{"compound": "Al4 Fe1 Mn3", "space_group": "P4/mmm, #123", "method": "PET-OMat-S (machine-learned potential)", "remark": "doubtful: it relaxed to a cell whose proportions differ from the given one's by over 8%", "volume [Å^3/atom]": 12.9}
{"compound": "C4 N5 S3", "space_group": "P-1, #2", "system": "[010] axis strained uniaxially by +1%", "method": "r2SCAN+D3(BJ)", "DOS within ~0.4 eV of E_F [states/eV per atom]": 0.182}
{"compound": "GaSc2B2P4N", "space_group": "Imm2", "method": "DFT-HSE06", "calculated VBM–CBM gap [eV]": 0.00}
{"compound": "Ge2H12B2N2", "space_group": "P21/c", "system": "at 3 GPa", "method": "GW (G₀W₀@PBEsol)", "calculated E_g^dir [eV]": 5.444}
{"compound": "C20H17ClN2O4", "space_group": "P1", "system": "at 4.5 GPa", "method": "HSE06+D3(BJ)", "remark": "doubtful", "m_e* [m0]": 3.36}
{"compound": "Ag2 Co1 Sc3", "space_group": "P4/mmm, #123", "system": "+1.5% equibiaxial strain in (001)", "method": "DFT-PBEsol", "⟨σ_∥⟩ (tension positive) [GPa]": 1.547}
{"compound": "half-Heusler MgPtSn", "method": "DFT-PBEsol", "elastic modulus C44 [GPa]": 35.40, "Poisson's ratio from the Hill-averaged bulk and shear moduli": 0.347, "polycrystalline longitudinal sound velocity [km s⁻¹]": 4.021, "transverse elastic wave velocity in the polycrystal [km s⁻¹]": 1.946, "elastic Debye temperature θ_D [K]": 237.3}
{"compound": "Al2 O1 Te2", "space_group": "Imm2, #44", "method": "PET-MAD-S 1.6+D3(BJ) (machine-learned potential)", "remark": "doubtful: it relaxed to a cell whose proportions differ from the given one's by over 8%", "volume [Å^3/atom]": 26.7}
{"compound": "Hg1 Mn6 S7", "space_group": "I-4m2, #119", "method": "MS1", "largest local magnetic moment (spin contribution) [Bohr magnetons]": 4.502}
{"compound": "Br1 H3 Pb1", "space_group": "Cmc21, #36", "method": "DFT (LDA)", "remark": "without LO-TO splitting", "highest phonon wavenumber at q = 0 (without LO–TO splitting) [cm-1]": 1752}
{"compound": "Cd7HgS7Se", "space_group": "R3m", "system": "+2% uniaxial strain along [0001], other dimensions held", "method": "Stillinger-Weber (force field)", "E_strain [meV per atom]": 3.622, "uniaxial stress (+ tensile, − compressive) [GPa]": 2.285}
{"compound": "ordered Mg1.5Zn0.5GaPN4", "space_group": "P1, #1", "method": "HSE06+BSE", "n(589 nm) with excitonic effects": 2.169}
{"compound": "YNiO2", "space_group": "P4/mmm", "system": "on the lattice of LaNiO2", "method": "mBEEF", "remark": "doubtful", "largest local magnetic moment (spin contribution) [Bohr magnetons]": 0.996}
{"compound": "Hg2 Sn2 Sr1", "space_group": "P21/m, #11", "method": "PET-OMat-S (machine-learned potential)", "E_f [eV per atom]": -0.32}
{"compound": "modified spinel zinc silicate", "system": "-3% equibiaxial strain in (001)", "method": "DFT-HSE06", "volume [Å^3/atom]": 9.8, "lab value": "unstrained Zn2SiO4 (Imma): volume 9.90 Å³/atom (diffraction)"}
{"compound": "B2 In1 N5 Sc2", "space_group": "R3m, #160", "system": "pressurized to 1.5 GPa", "method": "DFT-PBEsol", "DOS within ~0.2 eV of E_F [states/eV per atom]": 0.403}
{"compound": "LiAgPb2S3", "space_group": "Cm", "system": "on the lattice of NaLiPb2S3", "method": "DFT-HSE06", "m_e* [m0]": 0.38}
{"compound": "GdKSe2", "space_group": "R-3m", "method": "DFT-PBEsol", "elastic modulus C44 [GPa]": 24.03, "largest local magnetic moment (spin contribution) [Bohr magnetons]": 6.775, "Poisson's ratio from the Hill-averaged bulk and shear moduli": 0.241, "polycrystalline longitudinal sound velocity [km s⁻¹]": 3.680, "transverse elastic wave velocity in the polycrystal [km s⁻¹]": 2.150, "elastic Debye temperature θ_D [K]": 231.7}
{"compound": "Cd2ZnSe3", "space_group": "P3m1", "system": "on the lattice of Cd2ZnS3", "method": "DFT-PBEsol", "average nearest-neighbour interatomic distance [Å]": 2.439, "mean Se-site bond distance (CN = 4) [Å]": 2.463}
{"compound": "RuRh", "space_group": "P-3m1", "system": "+1% uniaxial strain along [11-20]", "method": "DFT-r2SCAN", "DOS within ~0.2 eV of E_F [states/eV per atom]": 1.167, "E_strain [meV per atom]": 1.690, "uniaxial stress (+ tensile, − compressive) [GPa]": 4.168}
{"compound": "Ag1 Al1 Br3 I1", "space_group": "P1, #1", "method": "PET-MAD-S 1.6 (machine-learned potential)", "volume [Å^3/atom]": 35.4}
{"compound": "As1 Cu3 S4", "space_group": "I-42m, #121", "system": "pressurized to 1.5 GPa", "method": "DFT-HSE06", "calculated E_g^dir [eV]": 1.000, "lab value": "As1 Cu3 S4 (I-42m) at ambient pressure: band gap 1.2 eV"}
{"compound": "ordered Cs0.5K0.5SnAs", "space_group": "P3m1, #156", "method": "DFT-r2SCAN", "compression modulus [GPa]": 28}
{"compound": "ordered Sr0.5Ca0.5Ti2O5", "space_group": "P1, #1", "system": "-1% equibiaxial strain in (100)", "method": "DFT-HSE06", "longest Ti bond length in the first coordination shell [Å]": 2.012, "ε_zz (z normal to the (100) plane) [%]": 0.646}
{"compound": "Hg3 Pt3 Sc2 Zr1", "space_group": "Amm2, #38", "method": "PET-OMAD-S (machine-learned potential)", "E_f [eV per atom]": -0.75}
{"compound": "Fe1 In1 Y1", "space_group": "C2/m, #12", "system": "pressurized to 4 GPa", "method": "DFT-PBEsol", "volume [Å^3/atom]": 19.5}
{"compound": "S1 Se2", "space_group": "C2, #5", "method": "r2SCAN+D3(BJ)", "volume [Å^3/atom]": 26.3}
{"compound": "Ge3 Nb1 Ru4", "space_group": "I4/mmm, #139", "method": "PET-OMat-S (machine-learned potential)", "remark": "without LO-TO splitting", "highest phonon wavenumber at q = 0 (without LO–TO splitting) [cm-1]": 266}
{"compound": "Mg1 Pb2 Sn2 Te5", "space_group": "R-3m, #166", "method": "mBEEF", "remark": "doubtful: it includes the strain energy of another functional's geometry", "E_f [eV per atom]": -0.42}
{"compound": "Ge1 Hf5 Ni4", "space_group": "P4/mmm, #123", "method": "PET-OMat-S (machine-learned potential)", "E_f [eV per atom]": -0.40}
{"compound": "Co1 Cu1 Mo1", "space_group": "P21/m, #11", "method": "DFT-PBEsol", "elastic Debye temperature θ_D [K]": 433.3}
{"compound": "As2 Bi1 Ca4 Mg2 Sb1", "space_group": "Cm, #8", "method": "DFT-HSE06", "calculated E_g^dir [eV]": 1.655}